Computed values

[GFN1-xTB (tight binding)] Ga4SbP3 (P63mc): volume = 23.9 Å³/atom
[r²SCAN+SOC] SrMgAg2In2 (P-3m1, #164), +1% biaxial strain in the (0001) plane: volume = 25.2 Å³/atom
[r²SCAN+D3(BJ)] As2OS2 (C2/m): volume = 18.9 Å³/atom
[PET-OMat-S (machine-learned potential)] WRuNiSi3 (R3m, #160): volume = 14.9 Å³/atom
[PET-OMat-S (machine-learned potential)] ordered CdS0.6Te0.4 (Imm2, #44), +1.5% biaxial strain in the (010) plane: volume = 30.4 Å³/atom
[GFN1-xTB (tight binding)] WCo3Si5 (I-4m2, #119): volume = 14.4 Å³/atom
[DFT-r2SCAN] KNa2VSe4 (I-42m, #121): volume = 29.3 Å³/atom
[CHGNet 0.3.0+D3(BJ) (machine-learned potential)] C5H10CdN4O4S2 (P212121), at 2 GPa: volume = 9.8 Å³/atom
[DFT-PBEsol] ZrSiC2 (R3m, #160): volume = 13.2 Å³/atom
[DFT-PBEsol] Co (Cmcm, #63), spins ferromagnetic: volume = 10.5 Å³/atom; vs experimental value: Co (Fm-3m): volume 11.13 Å³/atom (diffraction)
[PET-MAD-S 1.6 (machine-learned potential)] BaRuPF (P4/nmm, #129), +1% uniaxial strain along [100]: volume = 19.6 Å³/atom
[DFT-HSE06] EuPtAl2 (Cmcm, #63): volume = 21.6 Å³/atom